Computed values

When Sn$_{4}$PbTe$_{5}$ (space group I4/mmm, No. 139) is calculated with PET-OMat-S (machine-learned potential), the volume is 33.4 Å³ per atom.
When XeF4 (space group I4/m) (at 4 GPa) is calculated with PET-OMAD-S+D3(BJ) (machine-learned potential), the volume is 13.5 Å³ per atom.
When BaPbRuGe$_{2}$ (space group I4mm, No. 107) is calculated with r²SCAN, the volume is 23.9 Å³ per atom.
When Lu$_{4}$Pd$_{5}$In (space group P4/mmm, No. 123) is calculated with PBEsol, the volume is 19.0 Å³ per atom.
We ran r²SCAN on Ti$_{3}$Te (space group Pm-3n, No. 223) and found that its volume is 17.4 Å³ per atom.
We ran HSE06+D3 on In7GaSe5S3 (space group P3m1) (at 1.5 GPa) and found that its volume is 26.7 Å³ per atom.
When Mg3PtAg2 (space group P4/mmm) is calculated with SevenNet-0 (machine-learned potential), the volume is 17.9 Å³ per atom.
When ScIrCoGe (space group F-43m, No. 216) (at 15 GPa) is calculated with CHGNet 0.3.0 (machine-learned potential), the volume is 13.6 Å³ per atom.
When BeCu2GeS4 (space group I-4) (-0.5% biaxial strain in the (001) plane) is calculated with HSE06, the volume is 17.2 Å³ per atom.
When InP (space group P6$_{3}$/mmc, No. 194) is calculated with LDA, the volume is 20.1 Å³ per atom. In the lab, InP (F-43m) shows a volume of 25.27 Å³/atom (diffraction).
We ran r²SCAN on MgZn$_{2}$O$_{3}$ (space group I-4m2, No. 119) and found that its volume is 11.8 Å³ per atom.
We ran HSE06 on Pt$_{5}$Zn (space group P4/mmm, No. 123) and found that its volume is 14.8 Å³ per atom.
We ran MACE-MPA-0 (machine-learned potential) on NbW (space group Amm2, No. 38) and found that its volume is 17.0 Å³ per atom.
When CaGeO$_{3}$ wollastonite (space group P-1, No. 2) (+0.8% biaxial strain in the (001) plane) is calculated with PET-OMAD-S (machine-learned potential), the volume is 14.5 Å³ per atom. Measurements on unstrained CaGeO3 (P-1) find a volume of 14.31 Å³/atom (diffraction).
When ordered GaAs$_{0.75}$Sb$_{0.25}$ (space group R3m, No. 160) is calculated with PBEsol, the volume is 24.1 Å³ per atom.
When ordered AgCd$_{0.5}$Zn$_{1.5}$GaS$_{4}$ (space group P1, No. 1) (-1.5% uniaxial strain along [010]) is calculated with SevenNet-0 (machine-learned potential), the volume is 21.8 Å³ per atom.
When Ba2AuSe2Br (space group R-3m) is calculated with PBEsol, the volume is 37.7 Å³ per atom.
We ran PBEsol on Li$_{4}$Cu$_{3}$ (space group I4/mmm, No. 139) and found that its volume is 13.6 Å³ per atom.
We ran r²SCAN on PtZn8 (space group I4/mmm) (+1% biaxial strain in the (001) plane) and found that its volume is 14.1 Å³ per atom.
When CrWN2 (space group Cm) (-1.5% biaxial strain in the (001) plane) is calculated with CHGNet 0.3.0 (machine-learned potential), the volume is 9.3 Å³ per atom.
When BaCuPS$_{4}$ (space group I-4, No. 82) (+1.5% biaxial strain in the (001) plane) is calculated with HSE06, the volume is 26.8 Å³ per atom.
We ran PBEsol+D3(BJ) on ordered Ga$_{0.75}$Al$_{0.25}$P$_{0.25}$As$_{0.75}$ (space group Pmm2, No. 25) (+1.5% uniaxial strain along [100]) and found that its volume is 21.9 Å³ per atom.
We ran PBEsol on BaSrGeAs$_{2}$ (space group P2$_{1}$, No. 4) (+1.5% biaxial strain in the (001) plane) and found that its volume is 29.3 Å³ per atom.
We ran OFR2 on AgAlSe$_{2}$ (space group P4$_{2}$/m, No. 84) and found that its volume is 28.4 Å³ per atom. In the lab, AgAlSe2 (I-42d) shows a volume of 23.83 Å³/atom (diffraction).